DFT results

## RbNaF2 [P4/nmm]
r2SCAN+rVV10 results
V/N: 17.5 Å³/atom

## rhombohedral Zr$_2$CCl$_2$ [R$\bar{3}$m]
r2SCAN+rVV10 results
V/N: 18.3 Å³/atom

## orthorhombic ThMn$_2$Al$_2$Si [Cmmm]
r²SCAN results
V/N: 17.2 Å³/atom

## Ca2SnO4 [Pbam]
r2SCAN+rVV10 results
V/N: 12.9 Å³/atom
experiment: volume 13.02 Å³/atom (diffraction)

## cubic CuSeS [P2$_1$3]
r²SCAN results
V/N: 17.7 Å³/atom

## monoclinic Rb$_3$Hg$_4$Ge$_3$F$_{19}$ [C2/m]
HSE06 results
V/N: 20.3 Å³/atom

## Cu2GaAlTe4 [I-42m]
r²SCAN results
V/N: 27.4 Å³/atom

## tetragonal Na$_2$PdH$_2$ [I4/mmm]
r²SCAN results
V/N: 14.1 Å³/atom